rock-salt HfN by PW91 (remark: without LO-TO splitting) => highest optical phonon frequency at Γ 485 cm⁻¹
LiBiO2 (P4mm) by r2SCAN+D4 (remark: doubtful) => minimum optical phonon frequency ω_min at the Γ point (imaginary modes negative) 239.1 cm⁻¹
B20 MnSi (No. 198) by DFT-PBEsol => net spin moment 0.46 μB/atom; vs measured: net moment 0.2 μB/atom (at 5 K, from the saturated magnetisation, on a single crystal)
InBN2 (P-4m2), +0.5% uniaxial strain along [110] by DFT-PBE => calculated lowest direct bandgap 0.669 eV